Computed values

ZrSnO₄ in No. 47 | HSE06 | computed E_g: 3.73 eV
Lu₃NbO₇ in No. 63 | PBEsol | computed E_g: 2.70 eV; vs experimental value: Lu3NbO7 (alloy, Fm-3m): band gap 3.8 eV (absorption edge in optical transmission)